Formula, Symmetry, observed, Theory, Remark, E_f [eV per atom]
columbite cobalt niobate, -, -, r2SCAN0, -, -2.75
orthorhombic GdNi, Cmcm, "formation enthalpy -0.31 eV/atom (298 K, high temperature calorimetry)", r2SCAN meta-GGA, -, -0.31
alpha-beryllium bromide, -, "formation enthalpy -353.5 kJ/mol, or -1.221 eV/atom (298.15 K)", BLYP, it relaxed far from the starting structure, -1.16
orthorhombic CsGdZnTe3, Cmcm, -, r2SCAN meta-GGA, -, -1.31
tetragonal yttrium nickel borocarbide, I4/mmm, -, HSE06+D3, -, -0.55
NaTl-type LiIn, -, -, PBE0, -, -0.35
Hg2SO4, P2/c, "formation enthalpy -743.1 kJ/mol (monoclinic, 298 K)", RPBE, -, -0.78
orthorhombic lead tetraborate, Pmn2_1, "formation enthalpy -2858 kJ/mol, or -2.468 eV/atom (298 K)", HSE06 hybrid DFT, -, -2.33
orthorhombic tetrapotassium hexaniobate, Pna2_1, -, DFT (PBEsol), -, -2.64
orthorhombic ytterbium(II) chloride, Pbca, formation enthalpy -191.1 kcal/mol (298 K), revPBE+D3, -, -2.44
tetragonal Cr5B3, I4/mcm, "formation enthalpy -248.9 kJ/mol (tetragonal, 298 K)", HSE06+D3, -, 0.04
CeN, Fm-3m, "formation enthalpy -331 kJ/mol, or -1.715 eV/atom (298 K)", B3LYP, -, -1.57
triclinic tungsten oxytetrafluoride, P-1, WOF4 (C2/m): formation enthalpy -1394.4 kJ/mol (298.15 K), "r2SCAN+rVV10, corrected for spin-orbit coupling", -, -2.78
orthorhombic barium nickel fluoride, Cmc2_1, -, B3LYP, -, -3.36
rhombohedral Zn2In2S5, R3m, -, HSEsol, -, -0.74
ulexite (NaCaB5O6(OH)6·5H2O), -, -, optB88-vdW, -, -1.73
cubic gallium antimonide, -, formation enthalpy -41.9 kJ/mol, AM05, -, -0.14
CrF3, R-3c, "formation enthalpy -1159 kJ/mol, or -3.0031 eV/atom (hexagonal, 298 K)", revPBE, -, -2.56
pyrite-type manganese ditelluride, -, "formation enthalpy -125.6 kJ/mol, or -0.4339 eV/atom", revPBE, -, -0.15
monoclinic molybdenum sesquisulfide, P2_1/m, formation enthalpy -387 kJ/mol (298 K), vdW-DF2, -, -0.71
tetragonal lanthanum copper oxytelluride, P4/nmm, -, r2SCAN meta-GGA, -, -2.09
strontianite (strontium carbonate), -, formation enthalpy -1220.1 kJ/mol (298 K), BEEF-vdW, -, -2.33
CoS2, Pa-3, formation enthalpy -140.2 kJ/mol (298 K), DFT-LDA, -, -0.60
tetragonal bismuth oxyiodide, -, -, HSE06+D3, -, -1.00